Compound; Space group; System; Functional; Remark; Result; experiment
orthorhombic Ni8As6BiSb; #42; -; revTPSS; doubtful: it includes the strain energy of another functional's geometry; enthalpy of formation -0.23 eV atom⁻¹; -
orthorhombic Hf2Ti2NbN5; #44; -; r²SCAN; -; average DOS within approximately ±0.4 eV of the Fermi level 0.420 states/eV per atom; -
ZrSnS4; P2/m; -; r2SCAN+rVV10; -; enthalpy of formation -1.17 eV atom⁻¹; -
(100) δ-NbNi3 surface; -; film thickness 6.3 Å; r²SCAN; -; specific surface energy 2.33 J m⁻²; -
rhombohedral K2TaNbO6; #160; -; PBE; doubtful; computed Eg 2.28 eV; KTa0.5Nb0.5O3 (alloy): band gap = 3.6 eV
ordered AlTe0.5Se0.5; -; neutral Se-on-Te antisite (SeTe) in a sheet, 36 atoms/cell; HSE06@PBE; doubtful; ionization energy 5.83 eV; -
zinc blende CdTe; #216; Se dopant on a Te site (SeTe), 1/16 substitution; PBEsol; -; "length of lattice vector a 6.463 Å; ⟨dNN⟩ (dopant site, 4-fold coordination) 2.664 Å; change in cell volume per atom -1.161 %"; -
rhombohedral GeSb2Se2Te2; #160; -; HSE06@PBE; -; "computed max. energy gap near EF 0.589 eV; computed highest occupied to lowest unoccupied eigenvalue gap 0.589 eV"; -
(110) CsCl-type TiZn surface; -; film thickness 4.4 Å; PET-MAD-S 1.6 (machine-learned potential); -; specific surface energy 1.99 J m⁻²; -
Al2GaPAs2; Imm2; (100) surface, 4.0 Å film; HSE06@PBE; -; computed Eg 2.58 eV; -
(110) tetragonal TiWRh2 surface; #123; film thickness 9.8 Å; PBEsol; -; average DOS within approximately ±0.2 eV of the Fermi level 1.071 states/eV per atom; -
monoclinic NaLi3C2O6; #12; -; MACE-MPA-0 (machine-learned potential); -; enthalpy of formation -1.90 eV atom⁻¹; -
tetragonal Zn2SiGeP4; #82; -; LDA; -; volume 18.7 Å³ per atom; -
Pb3GeSn2; Imm2; (010) surface, 7.0 Å film; r²SCAN; -; average DOS within approximately ±0.2 eV of the Fermi level 0.550 states/eV per atom; -
(11-20) rhombohedral CdHgSeTe surface; #160; film thickness 4.5 Å; PBEsol; -; specific surface energy 0.20 J m⁻²; -
Ni; -; thin (10-10)-oriented layer, about 9 Å thick, with platinum in place of the outermost nickel; PBE; -; computed Eg 0.00 eV; -
CdI2-type CoO2; -; Cl dopant on an O site (ClO), 1/18 substitution; r2SCAN+D3(BJ); -; "average DOS within approximately ±0.4 eV of the Fermi level 0.616 states/eV per atom; spin polarization ratio near the Fermi energy -78.78 %; net μ_spin per cell 8 Bohr magnetons; maximum local spin moment 0.700 Bohr magnetons"; -
orthorhombic ordered Si0.5Ge0.5O2; #65; -; SevenNet-0 (machine-learned potential); -; enthalpy of formation -2.13 eV atom⁻¹; -
Ga3Al2N5; I-4m2; Pb substituting for Ga (site 2 of 2), 1 in 15; PW91; doubtful: it includes the strain energy of another functional's geometry; substitution energy E_sub 4.02 eV; -
(010) monoclinic Ge4SSeTe2 surface; #8; film thickness 6.0 Å; HSE06@PBE; -; computed Eg 1.03 eV; -
(110) cubic BAs surface; -; film thickness 20.4 Å; PBE; -; ionization energy 5.07 eV; -
(11-20) rhombohedral GeTe surface; -; film thickness 6.2 Å; HSE06@PBE; -; computed Eg 0.82 eV; bulk GeTe (R3m): optical gap = 0.8 eV (crystalline, approximate absorption edge, probably Burstein-shifted above the true gap)
In2TeSe; -; sheet; PBEsol; doubtful; conduction band minimum below the vacuum level 4.18 eV; -
epsilon-Cu3Sn; Pmmn; (100) surface, 8.5 Å film; r²SCAN; -; average DOS within approximately ±0.2 eV of the Fermi level 0.313 states/eV per atom; -
(010) monoclinic ZrTiNb2N4 surface; #12; film thickness 6.3 Å; PBE; -; workfunction 3.33 eV; -
orthorhombic ordered W0.5Mo0.5C; #25; neutral W vacancy defect (VW), relative to the pure elements, supercell of 32 atoms; PBEsol; -; energy of formation 6.65 eV; -
LuIn3; Pm-3m; -; LDA; -; "length of lattice vector a 4.470 Å; density 9.659 g/cm3; mean nearest-neighbour distance 3.161 Å; minimum distance between any two atoms 3.161 Å"; a = 4.553 Å (diffraction)
AlS; -; Cd substituting for Al in a sheet, 1 in 18; LDA; doubtful; ionization energy 6.04 eV; -
rock-salt ZrN; Fm-3m; (001) surface, 15.9 Å film; optB86b-vdW; -; average DOS within approximately ±0.2 eV of the Fermi level 0.356 states/eV per atom; -
wurtzite AlN; -; -; SCAN; -; "computed max. energy gap near EF 4.915 eV; computed highest occupied to lowest unoccupied eigenvalue gap 4.915 eV"; band gap = 6.02 eV (298 K, direct)
SrPd2As2; I4/mmm; -; r²SCAN; -; volume 19.9 Å³ per atom; -
(11-20) rhombohedral ordered AlP0.5As0.5 surface; #160; film thickness 11.8 Å; vdW-DF-cx; doubtful: it includes the strain energy of another functional's geometry; specific surface energy 1.04 J m⁻²; -